AgHP2O6 (R32) / PBEsol / average volume per atom: 7.9 Å³/atom
SnInCu (I4mm) / PBE / average volume per atom: 21.7 Å³/atom
TiHfSr3O7 (I4mm), -1.2% biaxial strain in the (001) plane / SevenNet-l3i5+D3(BJ) (machine-learned potential) / average volume per atom: 13.7 Å³/atom
rhombohedral LaGaO3 (R-3c), +1.5% biaxial strain in the (0001) plane / PBE / average volume per atom: 12.5 Å³/atom [lab value: unstrained LaGaO3 (R-3c): volume = 11.91 Å³/atom (diffraction)]
Al2GaAs3 (I-4m2), +2% uniaxial strain along [001] / PET-MAD-S 1.6 (machine-learned potential) / average volume per atom: 23.1 Å³/atom
FeV3Zn2O8 (C2/m) / PBE+U / average volume per atom: 11.2 Å³/atom
TiSiC2 (P3m1) / MACE-MPA-0 (machine-learned potential) / average volume per atom: 11.9 Å³/atom
NbO2 (I4_1/amd), +1% uniaxial strain along [110] / r2SCAN / average volume per atom: 11.8 Å³/atom [lab value: unstrained NbO2 (I41/a): volume = 11.59 Å³/atom (diffraction)]
NiSi (P4/mmm) / PBEsol / average volume per atom: 11.0 Å³/atom [lab value: NiSi (Pnma): volume = 12.15 Å³/atom (diffraction)]
Mg2CdZnS4 (P4/mmm) / r2SCAN / average volume per atom: 18.1 Å³/atom
CaH2GeO4 (I-42d), at 6 GPa / PBEsol / average volume per atom: 9.6 Å³/atom
Al4ZnMgO8 (Cm), +1.5% biaxial strain in the (001) plane / SevenNet-l3i5 (machine-learned potential) / average volume per atom: 10.2 Å³/atom
β-GaN, +0.75% biaxial strain in the (001) plane / MACE-MPA-0 (machine-learned potential) / average volume per atom: 11.8 Å³/atom [lab value: unstrained GaN (P63mc): volume = 11.52 Å³/atom (diffraction)]
ZrMgO3 (Cm), -3.6% biaxial strain in the (001) plane / CHGNet 0.3.0 (machine-learned potential) / average volume per atom: 12.1 Å³/atom
Bi3Sn3Th2 (R-3m), +3% uniaxial strain along [0001] / r2SCAN / average volume per atom: 28.9 Å³/atom
Co9MoTa2 (R-3m) / EAM (force field) / average volume per atom: 12.2 Å³/atom
Ga4N3As (Pmm2) / LDA / average volume per atom: 13.3 Å³/atom
InGaPAs (Cm) / PET-MAD-S 1.6 (machine-learned potential) / average volume per atom: 24.2 Å³/atom
Cs2PtC2 (P-3m1) / PBEsol / average volume per atom: 28.2 Å³/atom [lab value: volume = 28.71 Å³/atom (diffraction)]
CsCl-type AlNi, at 2.5 GPa / CHGNet 0.3.0 (machine-learned potential) / average volume per atom: 11.8 Å³/atom [lab value: AlNi (Pm-3m) at ambient pressure: volume = 11.96 Å³/atom (diffraction)]
HfTi4N5 (I4/m), +3% uniaxial strain along [001] / PBE / average volume per atom: 10.3 Å³/atom
Al6PAs5 (Pm) / GFN1-xTB (tight binding) / average volume per atom: 21.6 Å³/atom
Sr2ZrTiO6 (P4/mmm) / AM05 / average volume per atom: 13.1 Å³/atom
Mo3WTa3 (R3m) / PET-OMat-S (machine-learned potential) / average volume per atom: 16.8 Å³/atom
beta-Si3N4 (P63/m), +1% biaxial strain in the (0001) plane / PBEsol / average volume per atom: 10.6 Å³/atom [lab value: unstrained Si3N4 (P63/m): volume = 10.42 Å³/atom (diffraction)]
Y3LaSi6N8O6 (Cm) / PBEsol / average volume per atom: 12.0 Å³/atom
TiPtMgO4 (Imma), +1% uniaxial strain along [001] / MACE-MPA-0 (machine-learned potential) / average volume per atom: 12.2 Å³/atom
IrCoNiSi6 (I4mm), -1.5% biaxial strain in the (001) plane / PET-MAD-S 1.6 (machine-learned potential) / average volume per atom: 13.4 Å³/atom
orthorhombic ZnGeN2 (Pna2_1), -3% biaxial strain in the (001) plane / PBEsol / average volume per atom: 10.9 Å³/atom [lab value: unstrained ZnGeN2 (Pna21): volume = 11.40 Å³/atom (diffraction)]
HgF2 (P4_2/mnm) / LDA (remark: doubtful: it relaxed to a cell whose proportions differ from the given one's by over 8%) / average volume per atom: 15.8 Å³/atom [lab value: HgF2 (Fm-3m): volume = 14.17 Å³/atom (diffraction)]
Ga3In2P5 (R3m) / PBEsol / average volume per atom: 22.2 Å³/atom
HfZrO4 (R-3m), at 3 GPa / SCAN / average volume per atom: 10.6 Å³/atom